Computed values

* AuGaGeTe₂Se₂ (C2): DFT (PBE) energy of mixing from AuGaGeSe4 and AuGaGeTe4 in the I-4 structure 7.802 meV/atom
* SrCaSbI(110) surface (P4/mmm), 16.5 Å film: PET-MAD-S 1.6+D3(BJ) (machine-learned potential) surface energy 0.38 J/m2
* SnSiGe4C6 (Cm): GFN1-xTB (tight binding) hole mass (harmonic mean over directions) 0.558 m_e, energy of mixing from SnSi5C6 and SnGe5C6 in the Cm structure -35.83 meV/atom
* HfPtS₂Te₂ (Pm), freestanding sheet, 1 layer: DFT (PBEsol) calculated band gap 0.00 eV
* wurtzite BP, neutral interstitial copper atom (Cuᵢ), 36-atom cell, P-rich: PBE+D4 (remark: doubtful: it includes the strain energy of another functional's geometry) formation energy 4.69 eV
* Ga2AlAs3 (P3m1), (11-20) surface, 8.0 Å film: r2SCAN+D3(BJ) ionization energy 5.39 eV
* linnaeite (Co₃S₄), phosphorus dopant on a sulfur site (PS), 12.5% P: DFT (r2SCAN) lattice constant a 9.249 Å, mean distance from the doped site to its 4 nearest neighbours 2.214 Å, change in volume per atom -0.146 %
* HfSiC₂ (P3m1), phosphorus dopant on a carbon site (PC) (site 6 of 6), 16.7% P: DFT (PBE) lattice constant a 3.388 Å, lattice constant c 17.56 Å, mean distance from the doped site to its 4 nearest neighbours 2.357 Å, change in volume per atom 9.184 %
* rock-salt NbC (Fm-3m), (001) surface, 6.7 Å film: DFT (PBEsol) work function 3.61 eV; vs experimental value: NbC (Fm-3m): work function = 3.8 eV
* PtCuAl₄(101) surface (P4/mmm), 13.4 Å film: DFT (r2SCAN) work function 4.35 eV
* Co₂NiAg (P3m1), copper dopant on a nickel site (CuNi) (site 2 of 2), 25% Cu: DFT (PBEsol) lattice constant a 2.581 Å, lattice constant c 16.90 Å, mean distance from the doped site to its 12 nearest neighbours 2.542 Å, change in volume per atom 0.786 %
* GeSiS₂Se₂ (C2), neutral vacant silicon site (VSi), 30-atom cell: DFT (LDA) mean outward shift of the defect site's first shell of neighbours -0.474 Å, largest shift of a host atom 1.968 Å
* SiC₃(112̄0) surface (R3m), 7.1 Å film: DFT (PBEsol) mean distance to the nearest neighbour 1.582 Å, distance between the film's outermost nuclei 5.919 Å, shortest distance between two atoms 1.430 Å
* MoCoSi (F4̄3m), ruthenium dopant on a cobalt site (RuCo), 12.5% Ru: DFT (PBEsol) (remark: doubtful) density of states within about 0.4 eV of the Fermi level 0.913 states/eV per atom, spin polarisation near the Fermi level 18.29 %
* Ni₂HfTiO₆ (R3): DFT (PBE) bulk modulus 165 GPa
* NiAs-type MnSe, gold dopant on a manganese site (AuMn), 1 in 18: MACE-MPA-0 (machine-learned potential) substitution energy 0.92 eV
* YPtGa₃ (I4̄m2): DFT (r2SCAN) lattice constant a 4.093 Å, lattice constant c 10.81 Å
* InGa5P3Sb3 (Pm): PET-OMat-S (machine-learned potential) volume 26.1 Å³/atom
* Bi₄Sb₄Se₃S₃Te₆ (Pm): DFT (LDA) (remark: doubtful: the gap is so narrow that the bands may be inverted) hole mass (harmonic mean over directions) 0.169 m_e
* L12 Ag₃In, magnesium dopant on a silver site (MgAg), 1 in 24: DFT (r2SCAN) mean distance from the doped site to its 12 nearest neighbours 2.970 Å, change in volume per atom 0.373 %
* wurtzite MgO (P63mc), (10-10) surface, 14.3 Å film: DFT (LDA) calculated band gap 2.85 eV; vs experimental value: bulk MgO (phase not stated): band gap = 7.8 eV (bulk value, approximate)
* GaAlN2 (P3m1), Mg substituting for Al, 1 in 9: HSE06+D3(BJ) (remark: doubtful) net spin moment of the cell 0.250 μB, largest spin moment on one atom 0.065 μB
* AlBN₂(010) surface (Cm), 5.4 Å film: HSE06@PBE calculated band gap 3.34 eV
* β-Co(001) surface, 5.2 Å film: WC work function 3.88 eV; vs experimental value: Co (fcc, Fm-3m): work function = 5 eV
* InTe (P6₃/mmc): PBE+D2 calculated band gap 0.25 eV; vs experimental value: InTe (P63/mmc): band gap = 1.8 eV (film, 2 layers, scanning tunnelling spectroscopy)
* rhombohedral BiFeO₃, neutral vacant bismuth site (VBi), 30-atom cell: DFT (PBEsol) net spin moment of the cell 1 μB, largest spin moment on one atom 3.660 μB
* LaIn₂ScO₆ (R3): DFT (PBEsol) mean electron effective mass 0.34 m_e
* Ag₂O (P4₂/nnm), zinc dopant on a silver site (ZnAg), under -0.8% of biaxial strain in the (001) plane, 1 in 16: DFT (PBEsol) substitution energy -1.07 eV
* VCrCl₆, freestanding sheet: DFT (r2SCAN) net magnetic moment 0.62 μB/atom
* In₂Ga₂PAs₃ (R3m), tin dopant on an arsenic site (SnAs) (site 1 of 3), 1 in 12: DFT (PBE) lattice constant a 4.185 Å, lattice constant c 41.58 Å, mean distance from the doped site to its 4 nearest neighbours 2.716 Å, change in volume per atom 1.476 %
* Ta₂O₅ (Pbam), neutral vacant oxygen site (VO) (site 2 of 3), 28-atom cell, O-rich: AM05 (remark: doubtful: it includes the strain energy of another functional's geometry) formation energy 6.43 eV
* YTaO4 (P21/c), (010) surface, 7.4 Å film: DFT (PBEsol) surface energy 1.13 J/m2